ZnGaAlSe4 in I-4 (at 0.5 GPa) was studied in PET-OMat-S+D3(BJ) (machine-learned potential), where its cell volume per atom equals 23.4 Å³ per atom. Within r²SCAN+D3(BJ), Ga4Te3Se in P3m1 (+3% uniaxial strain along [0001]) is found to have a cell volume per atom of 29.7 Å³ per atom. Measurements on SiC (R3m) find a volume of 10.33 Å³/atom (diffraction). SiC in Iba2 was studied in r2SCAN, where its cell volume per atom equals 10.1 Å³ per atom. Within rev-vdW-DF2, Sc2Ge3Te6 in R3m (+2% biaxial strain in the (0001) plane) is found to have a cell volume per atom of 29.0 Å³ per atom. Experiment gives InTe (Fm-3m) a volume of 29.22 Å³/atom (diffraction). InTe in Pnnm was studied in PBE, where its cell volume per atom equals 33.7 Å³ per atom. TiNbN2 in P4/mmm was studied in SevenNet-0 (machine-learned potential), where its cell volume per atom equals 10.4 Å³ per atom. Within SevenNet-0 (machine-learned potential), Pb2HfZrO6 in P4/mmm is found to have a cell volume per atom of 14.6 Å³ per atom. LuRh2InBi in I4mm was studied in PBEsol, where its cell volume per atom equals 22.5 Å³ per atom. IrWS in Pmn2_1 was studied in PET-MAD-S 1.6 (machine-learned potential) (remark: doubtful: it relaxed to a cell whose proportions differ from the given one's by over 8%), where its cell volume per atom equals 17.5 Å³ per atom. Within PET-MAD-S 1.6 (machine-learned potential), Au2ClI in P3m1 is found to have a cell volume per atom of 30.1 Å³ per atom. HfNb2CN2 in P3m1 (+1.5% biaxial strain in the (0001) plane) was studied in BLYP, where its cell volume per atom equals 12.1 Å³ per atom. Ge3Br2I4 in P-3m1 (-2% biaxial strain in the (0001) plane) was studied in optB88-vdW, where its cell volume per atom equals 34.4 Å³ per atom.